First-principles data

At the r²SCAN level, cubic zinc telluride (F-43m) (-1% biaxial strain in the (001) plane) (remark: without LO-TO splitting) shows a highest phonon wavenumber at q = 0 (without LO–TO splitting) of 180 cm-1. In the lab, unstrained ZnTe (zinc blende, F-43m) shows a highest zone-centre phonon of 177 cm⁻¹ (single crystal, 300 K, off-resonance Raman). At the PBEsol level, rhombohedral C3Nb2TaTi (R3m) shows a DOS within ~0.2 eV of EF of 0.494 states/eV per atom. According to B3LYP, trigonal FK2O2Rh (P-3m1) has a theoretical min. direct gap of 3.968 eV. At the PBEsol level, cubic BiCu4Pd (F-43m) shows a volume of 14.2 A^3/atom. At the r2SCAN+rVV10 level, ZrPt3S8 (P-3m1) shows a ρ_calc of 6.589 g/cc, an average distance from each atom to its closest neighbor of 2.432 Å, a lattice parameter a of 3.577 Å, a lattice parameter c of 21.22 Å and a mean bond length between the Zr site and its 6 nearest neighbours of 2.546 Å. At the optB86b-vdW level, hexagonal AgMgSn (P6_3/mmc) shows a volume of 21.3 A^3/atom. At the PBEsol level, orthorhombic Ni2Si2Ta (Fmmm) shows a volume of 12.6 A^3/atom. According to AM05, rhombohedral MgO2Zn (R-3m) has a theoretical min. direct gap of 2.849 eV. As measured, MgO2Zn (alloy, P63mc) has a band gap of 4.5 eV (film). According to MS1, trigonal Ge2PbSi5 (P3m1) has a DOS within ~0.2 eV of EF of 0.172 states/eV per atom. At the r²SCAN level, 4H-carborundum (-1.2% biaxial strain in the (0001) plane) shows a strain perpendicular to the (0001) plane of 0.211 %. According to CAM-B3LYP, cubic Be4InIr (F-43m) (on the lattice of Be4IrAl) has a theoretical energy band gap of 2.76 eV. At the LDA level, GaSe (C2/m) shows a theoretical min. direct gap of 1.296 eV. Measurements on GaSe (2H epsilon layered hexagonal, P-6m2) find a smallest direct gap of 2.02 eV (300 K, optical absorption). According to HISS, tetragonal AlNi4PZn (P4/mmm) has a DOS within ~0.2 eV of EF of 0.486 states/eV per atom. According to r²SCAN, trigonal CNSi2Zr4 (P-3m1) (-2.25% biaxial strain in the (0001) plane, other dimensions held) has a theoretical energy band gap of 0.00 eV. According to r²SCAN, trigonal Hg5MgSe4Te2 (P3m1) (+2% biaxial strain in the (0001) plane) has a strain perpendicular to the (0001) plane of -1.644 %. According to PET-OMAD-S (machine-learned potential), orthorhombic AgIr2Zn3 (Cmmm) (remark: without LO-TO splitting) has a highest phonon wavenumber at q = 0 (without LO–TO splitting) of 231 cm-1. At the HSE12s+SOC level, rhombohedral Ge4NiPd2 (R-3m) shows a volume of 16.2 A^3/atom. At the r²SCAN level, monoclinic Al2InN4Sc (C2/m) (+2% biaxial strain in the (001) plane) shows an energy relative to the unstrained structure of 10.21 meV per atom and a mean in-plane normal stress in the tension-positive convention of 8.009 GPa. According to HSE06, tetragonal AgI2Tl (I4/mcm) (at 2 GPa) has a theoretical energy band gap of 1.93 eV. According to HSE06, monoclinic Cu2GeSTe3Zn (Cm) has a formation energy from the elements of -0.35 eV per atom. According to CAM-B3LYP, monoclinic BrI3Mg2 (Pm) has a theoretical energy band gap of 7.27 eV. According to PBEsol+SOC, SrCoAl6 (P4/mmm) has a DOS within ~0.2 eV of EF of 0.416 states/eV per atom. According to r²SCAN, tetragonal Hf3Si (I4/mmm) has a basal-plane resistivity scaling figure of merit (ρ0λ) of 14.12 10⁻¹⁶ Ω m² and a ρλ along the c-axis of 20.50 10⁻¹⁶ Ω m². At the r²SCAN level, tetragonal BiVZr (I4/mmm) (on the lattice of ZrVSb) (remark: without LO-TO splitting) shows a highest phonon wavenumber at q = 0 (without LO–TO splitting) of 292 cm-1.